Crystal  Symmetry  Case  lab value  Theory  Remark  Result
C13H10N4Se5  C2  -  -  r2SCAN+D3(BJ)  -  density 2.567 g/cm³; mean distance to the nearest neighbour 1.267 Å; lattice constant a 18.65 Å; lattice constant b 5.962 Å; lattice constant c 7.511 Å; β of the conventional cell 107.0 °
RbNaMnH6  F-43m  keeping the KNaMnH6 lattice  -  rSCAN  doubtful  hole mass (harmonic mean over directions) 2.749 m_e
C6H4ClNO2  P1  at 2 GPa  C6H4ClNO2 (P1) at ambient pressure: volume = 11.08 Å³/atom (90 K, diffraction)  LDA  -  volume 9.1 Å³/atom
ZrCd2Sb  I-4m2  -  -  PET-OMAD-S (machine-learned potential)  -  formation energy -0.21 eV/atom
BaLa4Y4  I4/mmm  -  -  PET-OMat-S (machine-learned potential)  -  formation energy 0.10 eV/atom
YScSe  P4/nmm  keeping the YScTe lattice  -  PET-MAD-S 1.6 (machine-learned potential)  -  shear modulus (Hill average) 20.89 GPa; Young's modulus (Hill average) 54.50 GPa; elastic constant C11 64.12 GPa; elastic constant C12 52.54 GPa; elastic constant C13 29.72 GPa; elastic constant C33 68.18 GPa
La8Bi2Te4SeS  C2/m  -  -  PET-OMat-S (machine-learned potential)  -  formation energy -1.56 eV/atom
NpCr2Ge2  I4/mmm  -  -  r2SCAN  -  net magnetic moment 0.75 μB/atom
zinc-blende SiGe  -  +2% uniaxial strain parallel to [001]  -  r2SCAN  -  hole mass (harmonic mean over directions) 0.154 m_e; energy relative to the unstrained cell 3.150 meV/atom; uniaxial stress, positive in tension 2.471 GPa
Ta2Si6C7Ge  R3m  -  -  PET-OMAD-S (machine-learned potential)  -  bulk modulus 179 GPa
Ru2Ir9Co  P4/mmm  +0.5% biaxial strain parallel to (100)  -  SevenNet-l3i5 (machine-learned potential)  -  volume 14.2 Å³/atom
Hf4Si2CP  P-3m1  -  -  r2SCAN  doubtful  lattice constant c 13.20 Å